Calculated properties

DFT (PBEsol) gives the Zr-Ag compound Zr₂Ag (I4/mmm) (-0.75% biaxial strain in the (001) plane) an intrinsic resistivity at 300 K of 27.0 μΩ cm. Measurements on TiN (Fm-3m) find a plasma energy of 7 eV. DFT (PBEsol) predicts that rock-salt TiN has a D(E) averaged from about 0.2 eV below to about 0.2 eV above EF of 0.401 states/eV per atom, an avg. Fermi velocity vF of 7.362 10⁵ m/s, a directionally averaged bare plasma frequency of 7.915 eV and a ρ0λ averaged over transport directions of 5.963 10⁻¹⁶ Ω m². DFT (PBEsol) predicts that the Ru-Ir compound RuIr (P4/mmm) has a D(E) averaged from about 0.2 eV below to about 0.2 eV above EF of 0.880 states/eV per atom, an avg. Fermi velocity vF of 6.979 10⁵ m/s, a directionally averaged bare plasma frequency of 10.01 eV, a Drude plasma frequency for light polarized in the basal plane of 10.07 eV, a free-carrier plasma energy in the c direction of 9.891 eV and a ρ0λ averaged over transport directions of 3.939 10⁻¹⁶ Ω m². PET-OMAD-S (machine-learned potential) predicts that Hf2TiN3 (I4/mmm) has a heat of formation of -1.93 eV per atom. EAM (force field) gives fluorite-type AuAl₂ (-0.8% biaxial strain in the (110) plane) a ΔE vs. the undeformed cell of -2.246 meV/atom and a mean in-plane normal stress in the tension-positive convention of 1.726 GPa. PBEsol on HSE06 bands + spin-orbit coupling predicts that the magnesium zinc selenide MgZnSe₂ (P3m1) (-0.5% biaxial strain in the (0001) plane) has an isotropic average of the electron mobility at T = 300 K of 472.0 cm²/Vs, an electron mobility (strain-plane average, 300 K) of 492.1 cm²/Vs, a μe,⊥(300 K) along the strain-plane normal of 431.8 cm²/Vs, a μp at 300 K (isotropic average) of 40.73 cm²/Vs, a mean mobility of holes parallel to the strained plane at 300 K of 51.86 cm²/Vs and a μh (300 K, perpendicular to the strained plane) of 18.47 cm²/Vs. DFT (PBEsol) gives B11 ZrAg (+3.6% uniaxial strain along [110], other dimensions held) an intrinsic resistivity at 300 K of 17.1 μΩ cm. PET-OMAD-S (machine-learned potential) predicts that CdZnTe2 (R3m) has an elastic constant C44 of 16.10 GPa, a VRH Poisson's ratio of 0.311, a longitudinal acoustic velocity (polycrystalline average) of 3.385 km/s, an aggregate shear-wave velocity VS of 1.771 km/s and a ΘD (elastic) of 187.6 K. DFT (PBEsol) gives ScGaN2 (P3m1) (-2% biaxial strain in the (0001) plane) (remark: doubtful) a harmonic average of the effective mass of holes over crystal directions of 5.210 m₀. DFT (PBEsol) predicts that antifluorite Li2Se (Fm-3m) (+2% biaxial strain in the (111) plane, other dimensions held) has a ΔE vs. the undeformed cell of 3.292 meV/atom and a mean in-plane normal stress in the tension-positive convention of 1.626 GPa. DFT (r2SCAN) gives HfRh3 (Pm-3m) (-1.2% biaxial strain in the (001) plane) a (ρλ)_ab of 7.218 10⁻¹⁶ Ω m², a (ρλ)_c of 7.606 10⁻¹⁶ Ω m², a ΔE vs. the undeformed cell of 4.982 meV/atom and a mean in-plane normal stress in the tension-positive convention of -4.552 GPa. PBEsol+D3(BJ) predicts that the lithium gold germanide Li₂AuGe (F4̄3m) (remark: doubtful: it includes the strain energy of another functional's geometry) has a heat of formation of -0.56 eV per atom. DFT (PBEsol) gives Al2GaN3 (Immm) a wavenumber of the lowest-lying optical phonon at the Brillouin zone centre (negative if imaginary) of 192.2 cm⁻¹, a Tr(κL)/3 at 300 K of 24.76 W m-1 K-1 and a lattice thermal conductivity (κxx + κyy + κzz)/3 at 300 K with one isotope per element of 24.93 W m-1 K-1. Experimentally, Cs2GeCl6 (Fm-3m) has a formation enthalpy of -1451 kJ/mol (single crystal, 298 K). LAK gives Cs₂GeCl₆ (Fm3̄m) (remark: doubtful: it includes the strain energy of another functional's geometry) a heat of formation of -1.72 eV per atom. As measured, MoN (phase not stated) has a formation enthalpy of -17 kcal/mol. SevenNet-0 (machine-learned potential) predicts that WC-type MoN has a heat of formation of -0.42 eV per atom. DFT (PBEsol) gives the Ti-Al-Ru compound TiAlRu₂ (P4/mmm) a heat of formation of -0.73 eV per atom. DFT (PBEsol) gives ScAlN2 (P-4m2) (-1% biaxial strain in the (001) plane) an a of 3.220 angstrom, a unit-cell edge length c of 4.701 angstrom, a mass per unit volume of 3.405 g/cm3, a mean nearest-neighbor separation of 1.961 angstrom, a shortest Al–X distance (X in the first shell) of 1.927 angstrom and a maximum distance from Al to its first-shell neighbors of 1.927 angstrom. When ZnO (P63mc) is measured, the volume is 11.80 Å³/atom (diffraction). DFT (r2SCAN) predicts that zinc-blende ZnO has a cell volume per atom of 11.8 A^3/atom. DFT (r2SCAN) predicts that Ge₂SiC (P4̄m2) (-2% uniaxial strain along [001]) has an a of 3.590 angstrom, a unit-cell edge length c of 5.044 angstrom, a mass per unit volume of 4.736 g/cm3, a mean nearest-neighbor separation of 2.144 angstrom, a shortest Si–X distance (X in the first shell) of 2.310 angstrom and a maximum distance from Si to its first-shell neighbors of 2.310 angstrom. MACE-MPA-0 (machine-learned potential) predicts that PtAl (R-3m) has a wavenumber of the lowest-lying optical phonon at the Brillouin zone centre (negative if imaginary) of 129.4 cm⁻¹. DFT (PBEsol) gives the Mo-Pt compound MoPt₂ (Immm) a theoretical bandgap energy of 0.00 eV. In experiments on unstrained BP (F-43m), the thermal conductivity is 350 W/(m K) (300 K) and the thermal conductivity is 490 W/(m K) (295 K, time-domain thermoreflectance). PET-OMat-S (machine-learned potential) predicts that zinc-blende BP (F4̄3m) (-2.4% biaxial strain in the (001) plane) has a Tr(κL)/3 at 300 K of 507.8 W m-1 K-1, a lattice thermal conductivity κ⊥ (normal to c) at 300 K of 506.2 W m-1 K-1, a κL along the c axis at 300 K of 511.1 W m-1 K-1 and a lattice thermal conductivity (κxx + κyy + κzz)/3 at 300 K with one isotope per element of 574.4 W m-1 K-1. In the lab, BaSnO3 (Pm-3m) at ambient pressure shows a volume of 13.87 Å³/atom (diffraction). r2SCAN+D3(BJ) gives cubic perovskite BaSnO₃ (at 5 GPa) a cell volume per atom of 13.6 A^3/atom. DFT (LDA) gives calcite-type ScBO₃ a harmonic average of the effective mass of holes over crystal directions of 1.632 m₀.